Computed values

r²SCAN gives In2Sc3Mg (P4/mmm) a heat of formation of -0.41 eV per atom. OFR2 predicts that Ga4InP5 (I-4m2) (remark: doubtful: it includes the strain energy of another functional's geometry) has a heat of formation of -0.42 eV per atom. HSE06 predicts that ZrAg2 (I4/mmm) (remark: doubtful: it includes the strain energy of another functional's geometry) has a heat of formation of -0.02 eV per atom. r2SCAN+D3(BJ)+SOC gives Au7Ag5 (C2/m) (remark: doubtful: it includes the strain energy of another functional's geometry) a heat of formation of -0.06 eV per atom. optPBE-vdW predicts that Bi2Sb3GaTe9 (Cm) (remark: doubtful: it includes the strain energy of another functional's geometry) has a heat of formation of -0.15 eV per atom. HSE06 predicts that Pb4RbCs3Br12 (Im-3m) has a heat of formation of -1.44 eV per atom. PET-MAD-S 1.6 (machine-learned potential) gives PdFr2H6 (Fm-3m) a heat of formation of -0.23 eV per atom. AM05 gives Ga2ZnCu2S5 (Cm) (remark: doubtful: it includes the strain energy of another functional's geometry) a heat of formation of -0.55 eV per atom. optB88-vdW gives Sn6Ge2Te3Se5 (I4/mmm) (remark: doubtful: it includes the strain energy of another functional's geometry) a heat of formation of -0.34 eV per atom. SevenNet-0 (machine-learned potential) gives AgNbTaF12 (P1) (remark: doubtful: it includes the strain energy of another functional's geometry) a heat of formation of -2.67 eV per atom. r²SCAN gives HfAuIn (I4/mmm) a heat of formation of -0.41 eV per atom. r²SCAN predicts that In2HfO5 (Cmcm) has a heat of formation of -2.51 eV per atom. PBEsol gives HfGeO4 (P4/nbm) a heat of formation of -2.63 eV per atom. LDA predicts that Ga4InSb5 (I-4) (remark: doubtful: it includes the strain energy of another functional's geometry) has a heat of formation of -0.13 eV per atom. r2SCAN+rVV10 predicts that Pt2Ni3Si2 (C2/m) (remark: doubtful: it includes the strain energy of another functional's geometry) has a heat of formation of -0.52 eV per atom. HSE06 gives Sr3MnNi2O9 (P-3m1) (remark: doubtful: it includes the strain energy of another functional's geometry) a heat of formation of -1.74 eV per atom. PBEsol gives V2NAs (P6_3/mmc) a heat of formation of -0.89 eV per atom. r²SCAN predicts that Sn3Si5 (P3m1) has a heat of formation of 0.20 eV per atom. PBEsol predicts that TaAlN2 (P3m1) has a heat of formation of -0.96 eV per atom. PBEsol predicts that AgK2Cs3Sb2 (R-3m) has a heat of formation of -0.42 eV per atom. r2SCAN+rVV10 gives a two-dimensional structure of ReWS4 (Pmmn) (1L) a heat of formation of -0.63 eV per atom. PET-MAD-S 1.6 (machine-learned potential) predicts that La8Sb2SeS5 (Fmmm) has a heat of formation of -2.14 eV per atom. PBEsol gives Al6NiCo5 (Immm) a heat of formation of -0.62 eV per atom. PET-OMat-S (machine-learned potential) predicts that CrMoAs4 (Cm) has a heat of formation of -0.18 eV per atom. r²SCAN gives TaSr3N3 (Cmcm) a heat of formation of -1.14 eV per atom. PBEsol+D3 predicts that ZnSiO3 (Ibam) (remark: doubtful: it includes the strain energy of another functional's geometry) has a heat of formation of -2.27 eV per atom. In the lab, ZnSiO3 (phase not stated) shows a formation enthalpy of -306.95 kcal/mol (298 K). PET-OMAD-S (machine-learned potential) gives Ba8SiGeBr8 (P-1) a heat of formation of -1.71 eV per atom. HSE06 gives BiSnCuTe3 (P2_1/m) (remark: doubtful: it includes the strain energy of another functional's geometry) a heat of formation of -0.18 eV per atom. MS-PBEl gives Te2As2S (R-3m) (remark: doubtful: it includes the strain energy of another functional's geometry) a heat of formation of 0.00 eV per atom. r2SCAN+rVV10 gives CaSi2O5 (P-1) a heat of formation of -3.18 eV per atom. In the lab, it shows a formation enthalpy of -2483 kJ/mol (by high-temperature oxide melt calorimetry). r2SCAN+SOC gives Lu3ScC2F4 (Cm) (remark: doubtful: it includes the strain energy of another functional's geometry) a heat of formation of -2.70 eV per atom. r²SCAN predicts that Pt2AgAuGa4 (Pm) has a heat of formation of -0.42 eV per atom.